| Crystal | Space group | System | Method | Remark | Result | lab value |
|---|---|---|---|---|---|---|
| InGa3As4 | R3m | - | HSE06 | - | computed smallest direct gap 0.781 eV | In0.25Ga0.75As (alloy, F-43m): band gap 1.18 eV (film, strained on GaAs, optical measurement) |
| Pd3Cu | P4/mmm | - | AM05 | - | density of states within about 0.4 eV of the Fermi level 1.416 states/eV per atom | - |
| Ba6Te2S3Se | C2 | - | r2SCAN | - | volume 37.3 Å³/atom | - |
| YInO3 | Cm | - | r2SCAN | doubtful | hole mass (harmonic mean over directions) 3.668 m_e | - |
| ZrGa2Si | P4/mmm | - | LDA | doubtful | mean Fermi velocity 5.474 10⁵ m/s | - |
| C15 TaCo2 | Fd-3m | - | SevenNet-0 (machine-learned potential) | - | volume 12.7 Å³/atom | volume 12.59 Å³/atom (diffraction) |
| MgZn4Se5 | R3m | - | PET-OMAD-S+D3(BJ) (machine-learned potential) | - | volume 22.3 Å³/atom | - |
| CsTlY2Se4 | P-6m2 | - | HSE06 | - | computed band gap 2.34 eV | - |
| Y2BiSbS6 | Pm | - | r2SCAN | - | volume 23.8 Å³/atom | - |
| In2Br4ICl | Cm | - | DD-r2SCANH | - | computed band gap 4.61 eV | - |
| fergusonite lutetium niobate | C2/c | +2.4% strain along [100], no Poisson relaxation | r2SCAN | - | energy relative to the unstrained cell 4.879 meV/atom; uniaxial stress, positive in tension 5.269 GPa | - |
| TiCoBi | F-43m | - | PBEsol+DMFT | - | largest lasting moment of a d shell in the paramagnet 0.042 μB; largest instantaneous moment of a d shell 1.635 μB | - |